Calculated properties

1. rhombohedral CdMn₂ZrO₆ in R3, #146: N12-SX orientationally averaged effective hole mass (harmonic average) 1.191 m₀, maximum atom-resolved spin moment 4.448 Bohr magnetons
2. hexagonal Cd₂Cu₂SiGe in P6̄m2, #187: SevenNet-0 (machine-learned potential) (remark: doubtful: it relaxed to a cell whose proportions differ from the given one's by over 8%) volume 18 Å3/atom
3. tetragonal MgGa₂GeN₄ in I4̄2m, #121, uniaxial [001] strain of -1%: PBEsol total energy per atom referenced to zero strain 0.451 meV per atom, axial stress under uniaxial loading (tensile positive) -1.172 GPa
4. hexagonal indium sesquioxide in P6₃/mmc, #194, external pressure of 6 GPa: PBEsol wavenumber of the lowest-lying optical phonon at the Brillouin zone centre (negative if imaginary) 67.05 cm^-1
5. tetragonal ordered Mg₀.₂₅Zn₀.₇₅S in P4̄m2, #115, lattice fixed to that of MgCd₃S₄: WC computed E_gap 1.4 eV [experiment: Mg0.25Zn0.75S (alloy, P63mc): band gap = 3.95 eV (film, 300 K, optical transmission)]
6. InAlP2 in R3m, +1% biaxial strain in the (11-20) plane: HSE06 computed E_gap 1.9 eV [experiment: Al0.5In0.5P (alloy, F-43m): smallest direct gap = 2.61 eV (film, 6e+17 carriers per cm³, p-type cladding layer in laser structure, photoreflectance)]
7. chalcopyrite magnesium silicon nitride, ε_biax = +2% in the (001) plane: LDA total energy per atom referenced to zero strain 3.923 meV per atom, average in-plane stress (σ_xx + σ_yy)/2 (tensile > 0) 3.054 GPa
8. tetragonal Mg₂PbSiSb₄ in I4̄, #82, ε_biax = -1.6% in the (001) plane: PBEsol volume 32 Å3/atom
9. tetragonal ZrTa in P4/nmm, #129: PBEsol single-crystal elastic constant C13 103.6 GPa, single-crystal elastic constant C33 162.4 GPa, single-crystal elastic constant C44 51.81 GPa, direction-averaged Drude plasma frequency 5.808 eV, bare in-plane plasma frequency ω_p,ab 6.271 eV, Drude plasma energy ħω_p along the c axis 4.750 eV
10. rhombohedral CuSiAsO in R3m, #160: PBEsol wavenumber of the lowest-lying optical phonon at the Brillouin zone centre (negative if imaginary) 26.29 cm^-1
11. rhombohedral Sb₄Se₂S in R3̄m, #166, external pressure of 1.5 GPa: LDA (remark: without LO-TO splitting) top zone-centre optical mode 231 cm^-1
12. orthorhombic Ba₄SeS₂Te in Pmmm, #47, +1.5% [001] uniaxial strain, lateral dimensions fixed: r2SCAN0+SOC computed E_gap 3.4 eV
13. orthorhombic zinc orthogermanate in Pbam, #55, lattice fixed to that of Zn₂SiO₄: optB86b-vdW computed minimum vertical band gap 2.115 eV [experiment: unstrained Zn2GeO4 (willemite, R-3): band gap = 4.6 eV]
14. ScBrI2 in C2/m: LDA (remark: doubtful) orientationally averaged effective hole mass (harmonic average) 0.616 m₀
15. rhombohedral Li₂LuO₆Br in R3̄, #148, external pressure of 8 GPa: LDA average electronic part of the relative permittivity 4.496, long-wavelength refractive index n_∞ averaged over polarisation directions 2.120, extraordinary minus ordinary refractive index 0.073
16. monoclinic W₂SeSO₈ in Cm, #8: BLYP (remark: doubtful: it includes the strain energy of another functional's geometry) ΔH_f -1.4 eV per atom
17. orthorhombic SiH₃I in Pmn2₁, #31: LDA volume 16 Å3/atom [experiment: SiH3I (P21/c): volume = 19.59 Å³/atom (diffraction)]
18. orthorhombic Nb₄CN in Cmmm, #65: HSE06 (remark: without LO-TO splitting) top zone-centre optical mode 699 cm^-1
19. rhombohedral ordered Ba₀.₅Sr₀.₅Te in R3m, #160: MACE-MPA-0 (machine-learned potential) wavenumber of the lowest-lying optical phonon at the Brillouin zone centre (negative if imaginary) 70.72 cm^-1
20. Au2AlBSe4 in I-4: AK13 (remark: doubtful) average electronic part of the relative permittivity 8.538, long-wavelength refractive index n_∞ averaged over polarisation directions 2.922
21. BaScAgTe2Se in Cmcm: r2SCAN+D3(BJ)-ATM ΔH_f -1.5 eV per atom
22. tetragonal TiWMo₂Si₈ in P4/mmm, #123: r2SCAN ΔH_f -0.4 eV per atom
23. monoclinic AgAl₂Te₃I in Cm, #8: MACE-MPA-0 (machine-learned potential) ΔH_f -0.5 eV per atom
24. CaWF6 in Fm-3m: PET-MAD-S 1.6 (machine-learned potential) G_VRH 22.87 GPa, Young's modulus (Voigt–Reuss–Hill average) 61.23 GPa, single-crystal elastic constant C11 169.5 GPa, single-crystal elastic constant C12 10.07 GPa, single-crystal elastic constant C44 6.35 GPa, Poisson's ratio (Voigt–Reuss–Hill average) 0.339
25. rhombohedral Pd₂CuSn₄ in R3̄m, #166, ε_biax = -1.6% in the (101̄0) plane: r2SCAN DOS near E_F (about ±0.2 eV) 0.346 states/eV per atom, total energy per atom referenced to zero strain 4.027 meV per atom, average in-plane stress (σ_xx + σ_yy)/2 (tensile > 0) -1.941 GPa
26. Ag2Bi2SeTe3 in C2/m: HSE06 computed minimum vertical band gap 0.498 eV
27. tetragonal Hf₂Pt₂TlSb in I4̄2d, #122: r2SCAN density 13.79 g/cm^3, avg. NN distance r_NN 2.740 Å, a-axis lattice constant 6.363 Å, unit-cell edge length c 12.76 Å, average nearest-neighbor distance at the 4-coordinate Tl site 2.808 Å
28. orthorhombic CdPb₂S₃ in Immm, #71: AM05 computed E_gap 0.5 eV
29. rhombohedral InGa₅P₆ in R3, #146: LDA volume 20 Å3/atom
30. triclinic Li₂CaMgBr₄Cl₂ in P1, #1, uniaxial [010] strain of +1%: r2SCAN (remark: without LO-TO splitting) top zone-centre optical mode 291 cm^-1
31. trigonal Mn₅HgS₂Te₄ in P3m1, #156: HISS (remark: not the ground state) magnetization M 2.1 μB per atom
32. rhombohedral CrCu₃TeSe₃ in R3m, #160: MACE-MPA-0 (machine-learned potential) volume 24 Å3/atom